MoVS<sub>2</sub>Se<sub>2</sub> in P3m1, #156, neutral antisite sulfur on the selenium sublattice (next to 3 Mo), 24 atoms/cell by PBE+D3(BJ) → mean outward relaxation of the nearest neighbours around the defect -0.025 Å, maximum host-atom displacement 0.025 Å
dhcp copper, (0001) surface plane, film thickness 10.4 Å by MS2 → calculated E<sub>gap</sub> 0.00 eV; vs experimental value: bulk Cu (Fm-3m): band gap = 0 eV (a metal, no gap)
diamond cubic Si in Fd-3m, neutral Cu interstitial, 32-atom cell, from the pure elements by WC (remark: doubtful: it includes the strain energy of another functional's geometry) → E<sub>form</sub> 1.40 eV
Hf<sub>2</sub>ZrS<sub>4</sub>Te<sub>2</sub> in C2/m, #12, 2D sheet, 2-layer slab by r2SCAN+D3(BJ) → average nearest-neighbour interatomic distance 2.613 Å, thickness between the outermost atoms 10.23 Å, average interlayer spacing 6.485 Å
ordered Ge<sub>0.2</sub>Si<sub>0.8</sub> in Cm, #8 by r2SCANh → calculated maximum gap around the Fermi energy 1.325 eV, calculated highest occupied to lowest unoccupied eigenvalue gap 1.325 eV; vs experimental value: Ge0.2Si0.8 (alloy, amorphous): optical gap = 1.62 eV (film, hydrogenated (a-Si1-xGex:H), glow discharge)
Na<sub>2</sub>CuF<sub>4</sub> in P2<sub>1</sub>/c, #14, (010) surface plane, film thickness 4.6 Å by PBEsol → CBM depth below vacuum 4.33 eV
Mg<sub>2</sub>Mn<sub>3</sub>AlSe<sub>8</sub> in R-3m, #166 by vdW-DF-cx → electronic DOS in a window of about ±0.4 eV centered on the Fermi energy 0.380 states/eV per atom, spin polarization P close to the Fermi level 59.22 %, maximum local spin moment 3.903 μB
ordered In<sub>0.5</sub>Ga<sub>0.5</sub>S<sub>0.5</sub>Se<sub>0.5</sub> in P3m1, #156, 2D sheet, 3-layer slab by optB88-vdW (remark: doubtful) → CBM depth below vacuum 4.79 eV
In2Al3As5 in C2, neutral In-on-As antisite (site 3 of 3), 40-atom cell by r2SCAN (remark: doubtful) → total magnetic moment per cell 2 μB, maximum local spin moment 0.167 μB
cadmium dichloride in R-3m, #166, 2D sheet, 2-layer slab by rev-vdW-DF2 → CBM depth below vacuum 4.51 eV
Cu<sub>6</sub>Hg<sub>3</sub>As<sub>4</sub>S<sub>12</sub> in R3, #146 by PBEsol → a 13.63 Å, lattice parameter c 9.249 Å; vs experimental value: a = 13.73, c = 9.329 Å (diffraction)
Bi4O4Cl3Br in Amm2, sheet, 1 layer by HSE06 → ionization potential 8.12 eV
alpha-CuV2O6 in P-1, (100) surface, 13.3 Å film by r2SCAN+D3(BJ) (remark: doubtful) → maximum local spin moment 0.634 μB
Al<sub>2</sub>NP in P3m1, #156, (11-20) surface plane, film thickness 12.2 Å by PBE → CBM depth below vacuum 4.18 eV
ordered Zr<sub>0.5</sub>Ti<sub>0.5</sub>O<sub>2</sub> in I-4m2, #119, (100) surface plane, film thickness 5.9 Å by PBEsol → CBM depth below vacuum 4.12 eV
Zr<sub>8</sub>SiCN<sub>6</sub> in C2/m, #12 by PET-MAD-S 1.6 (machine-learned potential) → arithmetic mean of the Voigt and Reuss shear moduli 121.7 GPa, E<sub>VRH</sub> 304.1 GPa, maximum zone-centre phonon frequency ω<sub>max</sub> of the modelled cell 609.9 cm⁻¹, ν<sub>H</sub> 0.249, v<sub>L</sub> (polycrystal) 7.337 km s⁻¹, speed of sound (shear waves, polycrystal) 4.240 km s⁻¹